DFT results

Calculations on MnFeB2 (Amm2) (+4.5% biaxial strain in the (001) plane) with DFT (PBEsol) yield a density of states within about 0.2 eV of the Fermi energy of 0.542 states/eV per atom, a mean Fermi velocity ⟨vF⟩ of 2.847 10⁵ m/s, a spin polarization around the Fermi energy of -44.43 %, a largest on-site spin moment of 1.676 Bohr magnetons, an E(ε) − E(0) of 51.63 meV atom⁻¹ and a mean in-plane stress (negative in compression) of 21.98 GPa. With SCAN, we obtain for tetragonal Y₄MoAl₃ (I4/mmm, tetragonal) (same cell size and shape as Sc₄MoAl₃) a density of states within about 0.2 eV of the Fermi energy of 0.544 states/eV per atom. With DFT-LDA, we obtain for hexagonal TiAuAl (P6̄m2, hexagonal) a density of states within about 0.2 eV of the Fermi energy of 0.804 states/eV per atom, a mean Fermi velocity ⟨vF⟩ of 3.031 10⁵ m/s and a ΔE relative to F4̄3m of -22.93 meV atom⁻¹. With DFT (PBEsol), we obtain for tetragonal MgScPt (I4mm, tetragonal) (same cell size and shape as MgScNi) a density of states within about 0.2 eV of the Fermi energy of 0.602 states/eV per atom, a mean Fermi velocity ⟨vF⟩ of 4.740 10⁵ m/s, an isotropically averaged Drude plasma energy of 5.059 eV, an ωp (basal plane) of 4.878 eV, a c-axis unscreened plasma energy of 5.403 eV and a mean ρ0 × λ over crystal directions of 11.26 10⁻¹⁶ Ω m². With rev-vdW-DF2, we obtain for ScNb2Ru3 (P4/mmm) (on the lattice of YNb2Ru3) a density of states within about 0.2 eV of the Fermi energy of 0.868 states/eV per atom. As measured, unstrained FeGe2 (I4/mcm) has an ordered moment of 1 μB (for Fe, 4.2 K, approximate). Calculations on CuAl2-type iron digermanide ((110) in-plane biaxial strain of +0.8%) with r2SCAN meta-GGA yield a density of states within about 0.2 eV of the Fermi energy of 0.386 states/eV per atom, a spin polarization around the Fermi energy of -8.35 %, a largest on-site spin moment of 2.090 Bohr magnetons, an E(ε) − E(0) of 1.180 meV atom⁻¹ and a mean in-plane stress (negative in compression) of 1.808 GPa. Calculations on Ti2Mo2GeSi (P4mm) (on the lattice of Ti2V2GeSi) with HSE06 hybrid DFT yield a density of states within about 0.2 eV of the Fermi energy of 0.424 states/eV per atom. With r2SCAN+SOC, we obtain for tetragonal Al₅GaSn (P4/mmm, tetragonal) (same cell size and shape as Mg₅GaSn) a density of states within about 0.2 eV of the Fermi energy of 0.436 states/eV per atom. Calculations on orthorhombic Cu₂HgPbS₂Se₂ (Fmm2, orthorhombic) with LAK yield a density of states within about 0.2 eV of the Fermi energy of 0.243 states/eV per atom. Calculations on cubic AuLi (P2₁3, cubic) (same cell size and shape as AuZn) with HSE12 yield a density of states within about 0.2 eV of the Fermi energy of 0.203 states/eV per atom. Experiment gives unstrained MnAlGe (P4/nmm) an ordered moment of 1.4 μB (powder, for Mn, neutron diffraction). Calculations on C38-type manganese aluminum germanide ((110) in-plane biaxial strain of -1%) with DFT-LDA yield a density of states within about 0.2 eV of the Fermi energy of 0.643 states/eV per atom, a spin polarization around the Fermi energy of -41.74 %, a largest on-site spin moment of 1.930 Bohr magnetons, an E(ε) − E(0) of 2.693 meV atom⁻¹ and a mean in-plane stress (negative in compression) of -2.839 GPa. Calculations on LaIn2NC2 (P-3m1) with r2SCAN meta-GGA yield a density of states within about 0.2 eV of the Fermi energy of 0.824 states/eV per atom, a Voigt–Reuss–Hill shear modulus of 31.49 GPa, a modulus of elasticity (Hill average) of 87.32 GPa, an elastic stiffness c11 of 200.9 GPa, an elastic stiffness c12 of 97.91 GPa and an elastic stiffness c13 of 88.80 GPa. Calculations on tetragonal PdAuAgIn (I4̄m2, tetragonal) ((100) in-plane biaxial strain of -1.2%) with TM yield a density of states within about 0.2 eV of the Fermi energy of 0.373 states/eV per atom, a mean Fermi velocity ⟨vF⟩ of 9.360 10⁵ m/s, an E(ε) − E(0) of 1.338 meV atom⁻¹ and a mean in-plane stress (negative in compression) of -1.359 GPa. With HSE06 hybrid DFT, we obtain for MoRu2Si (P4/mmm) a density of states within about 0.2 eV of the Fermi energy of 0.398 states/eV per atom and a mean Fermi velocity ⟨vF⟩ of 7.048 10⁵ m/s. Calculations on LaCu2B2C (I4/mmm) (on the lattice of LaIr2B2C) with vdW-DF-cx yield a density of states within about 0.2 eV of the Fermi energy of 0.461 states/eV per atom. Calculations on rhombohedral Pt₂Co₃ (R3̄m, rhombohedral) (same cell size and shape as Pt₂Cu₃) with optB88-vdW yield a density of states within about 0.2 eV of the Fermi energy of 1.062 states/eV per atom, a spin polarization around the Fermi energy of -65.12 % and a largest on-site spin moment of 1.844 Bohr magnetons. With optB88-vdW, we obtain for tetragonal PtRhCuAl (P4₂/mmc, tetragonal) a density of states within about 0.2 eV of the Fermi energy of 0.500 states/eV per atom. With r2SCAN meta-GGA, we obtain for tetragonal MgPt₂In (P4/mmm, tetragonal) a density of states within about 0.2 eV of the Fermi energy of 0.254 states/eV per atom, an elastic stiffness c11 of 157.7 GPa, an elastic stiffness c12 of 161.1 GPa, an elastic stiffness c13 of 109.4 GPa, an elastic stiffness c33 of 260.8 GPa and an elastic stiffness c44 of 68.62 GPa. Calculations on HfZnNi (I4mm) with HSE06 hybrid DFT yield a density of states within about 0.2 eV of the Fermi energy of 0.274 states/eV per atom and a mean Fermi velocity ⟨vF⟩ of 2.233 10⁵ m/s. With HSEsol, we obtain for tetragonal Ta₂Ti₂GeSi (P4mm, tetragonal) (same cell size and shape as Ta₂V₂GeSi) a density of states within about 0.2 eV of the Fermi energy of 0.398 states/eV per atom. Calculations on cubic Cu₆In₂N (Fm3̄m, cubic) with DFT-LDA (remark: doubtful) yield a density of states within about 0.2 eV of the Fermi energy of 0.467 states/eV per atom. Calculations on hexagonal Lu₂Ni₂GeSi (P6̄m2, hexagonal) with revTPSS yield a density of states within about 0.2 eV of the Fermi energy of 0.538 states/eV per atom. With PBEsol+SOC, we obtain for tetragonal TaPd₄ (I4/m, tetragonal) a density of states within about 0.2 eV of the Fermi energy of 0.801 states/eV per atom. Calculations on hexagonal CaGa₂Si₂ (P6₃/mmc, hexagonal) (same cell size and shape as CaAl₂Si₂) with DFT-LDA (remark: doubtful) yield a density of states within about 0.2 eV of the Fermi energy of 0.251 states/eV per atom. Calculations on tetragonal NbIn₃ (I4/mmm, tetragonal) with BEEF-vdW yield a density of states within about 0.2 eV of the Fermi energy of 0.230 states/eV per atom and a mean Fermi velocity ⟨vF⟩ of 2.688 10⁵ m/s. Calculations on hexagonal ScCuIn (P6₃/mmc, hexagonal) with vdW-DF-C09 yield a density of states within about 0.2 eV of the Fermi energy of 0.715 states/eV per atom. With DFT (PBEsol), we obtain for monoclinic GeSi₃C₃Sn (Pm, monoclinic) a density of states within about 0.2 eV of the Fermi energy of 0.125 states/eV per atom, a Voigt–Reuss–Hill shear modulus of 90.48 GPa, a modulus of elasticity (Hill average) of 224.5 GPa, a Poisson's ratio (Hill) of 0.240, a Vickers hardness HV from an empirical formula of 13.66 GPa and an isotropic aggregate VP of 7.532 km s⁻¹. In experiments on TiAu (Pmma), the ordered moment is 0.15 μB (for Ti, at 2 K, by neutron diffraction, on a polycrystal). Calculations on B19 TiAu (Pmma) (+1% biaxial strain in the (001) plane) with AM05 yield a density of states within about 0.2 eV of the Fermi energy of 1.131 states/eV per atom, a mean Fermi velocity ⟨vF⟩ of 2.827 10⁵ m/s, a spin polarization around the Fermi energy of 10.88 %, a largest on-site spin moment of 0.401 Bohr magnetons, an E(ε) − E(0) of 2.719 meV atom⁻¹ and a mean in-plane stress (negative in compression) of 2.390 GPa. Calculations on orthorhombic ZrRhNiCu (Pmmm, orthorhombic) with DFT (PBEsol) yield a density of states within about 0.2 eV of the Fermi energy of 0.313 states/eV per atom, a mean Fermi velocity ⟨vF⟩ of 2.909 10⁵ m/s, a Voigt–Reuss–Hill shear modulus of 84.00 GPa, a modulus of elasticity (Hill average) of 219.9 GPa, a Poisson's ratio (Hill) of 0.309 and an isotropic aggregate VP of 5.643 km s⁻¹. Calculations on rhombohedral AlB₄P₅ (R3m, rhombohedral) with WC yield a density of states within about 0.2 eV of the Fermi energy of 0.091 states/eV per atom. Calculations on tetragonal CaFe₂Al₃ (P4/mmm, tetragonal) with DFT-LDA (remark: doubtful: it relaxed to a cell whose proportions differ from the given one's by over 8%) yield a density of states within about 0.2 eV of the Fermi energy of 0.929 states/eV per atom, a spin polarization around the Fermi energy of -49.40 % and a largest on-site spin moment of 0.485 Bohr magnetons. With r2SCAN meta-GGA, we obtain for Ca2CuPtN (P4/mmm) a density of states within about 0.2 eV of the Fermi energy of 0.117 states/eV per atom, a Voigt–Reuss–Hill shear modulus of 49.45 GPa, a modulus of elasticity (Hill average) of 125.0 GPa, an elastic stiffness c11 of 154.6 GPa, an elastic stiffness c12 of 37.23 GPa and an elastic stiffness c13 of 47.15 GPa.